DFT results

We ran HSE06 on neutral antisite In on the Au sublattice (site 4 of 4) in tetragonal Au9CuIn2 (P4/mmm) (calculated in a cell of 24 atoms) (remark: doubtful) and found that its average DOS within approximately ±0.4 eV of the Fermi level is 0.284 states/eV per atom. When monoclinic CoCu3Sn6 (P21/c) is calculated with optPBE-vdW, the average DOS within approximately ±0.4 eV of the Fermi level is 0.479 states/eV per atom. We ran r2SCAN on N incorporated on the O sublattice (site 4 of 4) in tetragonal Ba3TaSn2O9 (P4/mmm) (site fraction 1/18) and found that its average DOS within approximately ±0.4 eV of the Fermi level is 0.044 states/eV per atom. We ran LDA+SOC on Mn incorporated on the Cu sublattice in tetra-auricupride (AuCu) (site fraction 1/16) and found that its average DOS within approximately ±0.4 eV of the Fermi level is 0.322 states/eV per atom, its total magnetic moment per cell is 4.197 Bohr magnetons, its highest spin magnetic moment among all atomic sites is 3.694 Bohr magnetons and its highest atom-resolved orbital moment mL in absolute value is 0.008 Bohr magnetons. We ran HSE06 on tetragonal NiBi4 (P4/nbm) (remark: doubtful: it includes the strain energy of another functional's geometry) and found that its ΔEf is 0.05 eV per atom. When S substituting for As in CoAsTe (P213) (1 in 16) is calculated with PBEsol, the calculated largest gap near EF is 0.322 eV and the calculated energy gap between occupied and unoccupied states is 0.000 eV. We ran WC on the (110) surface of Sc5PdGa4 (P4/mmm) (4.7 Å film) and found that its vacuum work function is 3.40 eV. We ran WC on the (110) surface of Mg2RhAu (P4/mmm) (11.4 Å film) and found that its vacuum work function is 4.13 eV. We ran PBEsol on Pt incorporated on the Ir sublattice in trigonal Ru3Ir2Co (P-3m1) (doped with 12.5% platinum) and found that its average DOS within approximately ±0.4 eV of the Fermi level is 1.108 states/eV per atom, its spin polarization ratio near the Fermi energy is -4.56 %, its total magnetic moment per cell is 4.43 Bohr magnetons and its highest spin magnetic moment among all atomic sites is 1.240 Bohr magnetons. We ran r2SCAN on Be incorporated on the Mg sublattice in orthorhombic MgPt3O6 (Cmmm) (site fraction 1/4) and found that its lattice parameter a is 7.100 Å, its lattice parameter b is 9.984 Å, its lattice parameter c is 3.171 Å, its average bond length at the dopant site (8 nearest neighbors) is 2.325 Å and its relative variation of the volume per atom is 0.332 %. When Zn incorporated on the Pt sublattice (next to 3 Ag and 9 Pt) in trigonal Pt3Ag2 (P-3m1) (site fraction 1/21) is calculated with r2SCAN, the lattice parameter a is 2.771 Å, the lattice parameter c is 11.91 Å, the average bond length at the dopant site (12 nearest neighbors) is 2.806 Å and the relative variation of the volume per atom is -0.244 %. When the (1 1 0) face of CrB-type YGe (11.8 Å thick film) is calculated with r²SCAN+D3(BJ), the average DOS within approximately ±0.2 eV of the Fermi level is 0.642 states/eV per atom. When the (110) surface of Li2UBr6 (C2/m) (11.3 Å film) is calculated with PET-OMat-S (machine-learned potential), the surface energy per unit area is 0.00 J/m2. We ran HSE06 on B4PAsBi2 (R3m) and found that its average volume per atom is 16.2 Å³ per atom. When the (0 1 0) face of monoclinic Cd5ZnO6 (C2/m) (14.7 Å thick film) is calculated with r²SCAN+D3(BJ)-ATM, the surface energy per unit area is 1.53 J/m2. We ran B3LYP on Al incorporated on the Cu sublattice in 3R-LaCuO2 (site fraction 1/8) and found that its calculated largest gap near EF is 2.650 eV and its calculated energy gap between occupied and unoccupied states is 2.650 eV. When the neutral Pb vacancy (site 1 of 3) in monoclinic ordered PbSnSe0.75Te1.25 (Cm) (calculated in a cell of 32 atoms) is calculated with HISS, the calculated largest gap near EF is 0.387 eV and the calculated energy gap between occupied and unoccupied states is 0.231 eV. We ran WC on monoclinic In7P4As3 (Cm) and found that its calculated energy gap between occupied and unoccupied states is 0.000 eV. When the (1 0 0) face of orthorhombic RaAg2SiSe4 (I222) (10.3 Å thick film) is calculated with MVS (remark: doubtful: the cells may differ in a second way, such as a distortion that only some of them made, so their differences needn't come from the stated change), the VBM depth below vacuum is 5.14 eV. When tetragonal SrGa6 (P4/mmm) is calculated with HSE06, the average DOS within approximately ±0.4 eV of the Fermi level is 0.255 states/eV per atom. When the (110) surface of Ti4WCo3 (P4/mmm) (6.4 Å film) is calculated with HSE06, the vacuum work function is 4.46 eV. When triclinic K2Cu3Ge5O14 (P-1) is calculated with PBEsol+DMFT, the largest screened d-shell local moment in the paramagnetic phase is 0.870 Bohr magnetons and the maximum equal-time d-shell moment is 0.944 Bohr magnetons. We ran PBEsol on C incorporated on the O sublattice (site 1 of 2) in trirutile ZnTa2O6 (site fraction 1/24) and found that its ΔE_sub is 8.50 eV. We ran HSE06 on trigonal Ag3Cu2Al3 (P3m1) and found that its average DOS within approximately ±0.4 eV of the Fermi level is 0.255 states/eV per atom. We ran PBEsol on tetragonal Fe2PtAu (P4/mmm) (remark: without LO-TO splitting) and found that its highest phonon wavenumber at q = 0 (without LO–TO splitting) is 248 cm^-1. When the (1 0 0) face of tetragonal ordered In0.4Ga0.6P (I-4m2) (5.9 Å thick film) is calculated with r2SCAN, the VBM depth below vacuum is 5.37 eV. When N incorporated on the P sublattice (site 1 of 5) in trigonal Ga5AlP5As (P3m1) (site fraction 1/15) is calculated with PBEsol+D3 (remark: doubtful: it includes the strain energy of another functional's geometry), the ΔE_sub is 0.70 eV. In the lab, RbLuO2 (R-3m) shows a volume of 15.98 Å³/atom (diffraction). We ran PBEsol on hexagonal RbLuO2 (P63/mmc) and found that its average volume per atom is 15.9 Å³ per atom. We ran PBEsol on a (001)-oriented film of PbCl2 (≈9 Å thick, Cl → F substitution at the outermost Cl sites) and found that its calculated band gap is 3.78 eV. When the (0 1 0) face of monoclinic Rb2CdZn2S4 (C2/m) (5.8 Å thick film) is calculated with HSE06, the calculated Eg (direct) is 1.399 eV. We ran SCAN+rVV10 on Lu incorporated on the Mo sublattice in 2H-MoTe2 (site fraction 1/8) (remark: doubtful: it includes the strain energy of another functional's geometry) and found that its ΔE_sub is -0.12 eV. We ran HSEsol on F incorporated on the B sublattice in tetragonal Ta3B2 (P4/mbm) (site fraction 1/12) and found that its average DOS within approximately ±0.4 eV of the Fermi level is 0.229 states/eV per atom.